As3In5P2 [#119] / HSE / theoretical direct band gap: 0.739 eV [measured: As3In5P2 (alloy, F-43m): band gap = 0.79 eV (film, 77 K, photoluminescence)]
C6H11NSe5 [P1], at 4 GPa / optB88-vdW / theoretical direct band gap: 1.272 eV
AgGaOS [#14] / HSE / theoretical direct band gap: 1.837 eV / median optical excitation energy: 6.821 eV
beryllium lead sulfide BePb3S4 [#121] / HSE03 / theoretical direct band gap: 0.679 eV / orientationally averaged effective hole mass (harmonic average): 0.466 m0
cesium uranium oxide Cs2UO4 [#139], biaxially strained by +1.5% in the (001) plane / HSE / theoretical direct band gap: 3.788 eV
Cs2AuH5 [I4mm] / TASK / theoretical direct band gap: 2.626 eV
C20H8I2Mn2O8S2 [#2] / HSE / theoretical direct band gap: 3.012 eV
calcium bismuth tin oxide CaBi2SnO6 [#187] / r²SCAN / theoretical direct band gap: 1.383 eV
LiF2H [R-3m], +4.5% biaxial strain in the (11-20) plane / rSCAN / theoretical direct band gap: 8.831 eV
La6O6SeS2 [P-31m], on the lattice of Yb6O6SeS2 / r²SCAN50 / theoretical direct band gap: 6.854 eV
potassium scandium thallium iodide K2ScTlI6 [#146] / HSE / theoretical direct band gap: 3.360 eV
SnO2 [Fd-3m] / LAK / theoretical direct band gap: 2.674 eV [measured: SnO2 (P42/mnm): band gap = 3.6 eV (300 K, optical)]